First-principles data

Compound  Symmetry  Case  lab value  Method  Remark  Result
GeTeSe₄  Cmmm  at 1.5 GPa  -  DFT (LDA)  -  calculated VBM–CBM gap 0.00 eV
Mn2ZrTiO6  R3  -  -  DFT-PBEsol  -  largest local spin magnetic moment μ_spin 4.913 μB
Sr₂TiHfO₆  I4/m  -  -  vdW-DF2  doubtful  hole conductivity effective mass (directional harmonic mean) 1.868 m_0
Ba₂CaWO₆  I4/m  -  optical gap = 3.6 eV (at room temperature, from the onset of optical absorption)  PBE0@PBE  -  calculated min. direct gap 5.512 eV
ScInN2  R-3m  -3% uniaxial strain along [0001]  -  HSE03  -  calculated min. direct gap 3.615 eV
ordered Si₁.₅Ge₀.₅C  P3m1  at 0.5 GPa  -  GFN1-xTB (tight binding)  -  volume per atom 15.1 Å³ per atom
W2Mo3  C2/m  +1.5% uniaxial strain along [100], other dimensions held  -  SevenNet-0 (machine-learned potential)  -  strain energy 3.733 meV/atom; longitudinal stress in uniaxial tension (+) or compression (−) 4.867 GPa
RbMn7O12  Im-3  -  -  PBE+U  -  a 7.522 angstrom
Bi₂Te₂S  -  atomically thin sheet, +3.6% uniaxial strain along a shortest lattice vector  -  DFT-r2SCAN  -  electron band mass 0.11 m_0
In₂PN  P4̄m2  -  -  WC  -  volume per atom 20.5 Å³ per atom
Zr₂Nb₃N₅  R3̄m  at 3 GPa  -  DFT-r2SCAN  -  volume per atom 11.1 Å³ per atom
KNaPt₄Se₃S₃  Cm  -0.8% biaxial strain in the (001) plane  -  HSE06@PBE  -  calculated min. direct gap 1.799 eV